- IrSi (space group No. 62): PBEsol on r2SCAN geometries formation enthalpy -0.73 eV atom⁻¹; vs measured: formation enthalpy -129 kJ/mol
- Pd2Si (space group No. 189): optB86b-vdW on r2SCAN geometries formation enthalpy -0.67 eV atom⁻¹; vs measured: formation enthalpy -0.828 eV/atom (298 K)